Computed values

DD-r²SCANH predicts that F1 In1 Mo1 O4 in C2/m (-1.5% uniaxial strain parallel to [001]) has a calculated band gap of 7.39 eV.

As measured, Mg3CdTe4 (alloy, F-43m) has a band gap of 2.8 eV (film). M11 gives Mg3CdTe4 in P-43m (at 2 GPa) a calculated band gap of 7.18 eV.

Measurements on MgSe (zincblende, F-43m) find a band gap of 4.0 eV. HSE gives wurtzite MgSe in P63mc a calculated band gap of 3.64 eV.

optPBE-vdW gives Hg3GeO4 in P1 a calculated band gap of 1.75 eV.

HSE predicts that F6 Hf1 Mn1 in P-1 (remark: doubtful) has a calculated band gap of 6.04 eV.

optB88-vdW predicts that BaInZn2Ge in Imm2 has a calculated band gap of 0.00 eV.

HSE gives Au1 Cu4 Hf1 in F-43m (+2% biaxial strain in (001), no Poisson relaxation) a calculated band gap of 0.00 eV.

r²SCAN predicts that Ag1 Cu2 Zn1 in P4/mmm has a calculated band gap of 0.00 eV.

optB86b-vdW gives Nb3WMo4 in P4/mmm a calculated band gap of 0.00 eV.

HSE predicts that thallium niobate in P4mm has a calculated band gap of 3.02 eV.

HLE17 gives Ca2 Se4 Te1 Zn3 in R3m a calculated band gap of 1.40 eV.

Measurements on unstrained Pt3In (Cu3Au type, Pm-3m) find a band gap of 0 eV (a metal, no gap). HISS predicts that L12 Pt$_3$In (ε$_{biax}$ = +1.6% in the (111) plane) has a calculated band gap of 0.00 eV.

HSE gives Sc2Ru3Sn in P-3m1 a calculated band gap of 0.00 eV.

mTASK gives Ag2 B1 O4 Sc1 in I-4 (+2.4% shear deformation between [100] and [001]) a calculated band gap of 1.93 eV.

r²SCAN gives TiRh5 in Cmmm (at 10 GPa) a calculated band gap of 0.00 eV.

HSEsol predicts that Co1 In1 Mo1 Rh5 in Pmmm has a calculated band gap of 0.00 eV.

HSE gives Mg1 Pt2 Si1 in I4/mmm (lattice parameters set to MgPt$_2$Ga values) a calculated band gap of 0.00 eV.

HSE predicts that SrCa2LaRu in P4/mmm has a calculated band gap of 0.00 eV.

DD-RSH-CAM gives Al2 Se4 Te1 in I4/m (-1% uniaxial strain parallel to [110]) a calculated band gap of 2.34 eV.

HSE gives B2 La2 Ni1 Pd1 Rh4 in I4/mmm (uniaxial [001] strain of +3%, laterally clamped) a calculated band gap of 0.00 eV.

HISS gives C4 Cu1 N3 in Ima2 a calculated band gap of 4.78 eV.

DFT-LDA predicts that Co1 Fe3 Mn1 Sc1 in R3m has a calculated band gap of 0.00 eV.

DFT-LDA gives Mg5STe4 in I-4m2 a calculated band gap of 2.15 eV.

GGA-PBEsol gives VTa in P4/nmm a calculated band gap of 0.00 eV.

In the lab, Co1 Ti3 (phase not stated) shows a band gap of 0 eV (a metal, no gap). HSE12s predicts that Co1 Ti3 in P6$_3$/mmc (remark: doubtful: it relaxed to a cell whose proportions differ from the given one's by over 8%) has a calculated band gap of 0.00 eV.

r²SCAN predicts that O1 Pd1 Sc3 in I4/mcm has a calculated band gap of 0.00 eV.

In experiments on ZrO2 (P21/c), the band gap is 5.5 eV. GW (G0W0@r²SCAN) predicts that orthorhombic-I zirconia in Pbca has a calculated band gap of 5.32 eV.

rev-vdW-DF2 predicts that AuAlS2 in C2/c (-1.5% biaxial strain in the (001) plane) has a calculated band gap of 0.73 eV.

HSE gives Ir2 Ni1 W1 in P4/mmm a calculated band gap of 0.00 eV.

HSE gives Ag1 As1 Ca1 in I4/mmm a calculated band gap of 0.00 eV.

TASK predicts that Al4 N3 P1 in Pm (ε$_{biax}$ = +3% in the (001) plane) has a calculated band gap of 1.86 eV.

When unstrained Si (Ia-3) is measured, the band gap is 0.03 eV (far-infrared transmission). r²SCAN predicts that silicon-III (+3% uniaxial strain parallel to [001]) has a calculated band gap of 0.00 eV.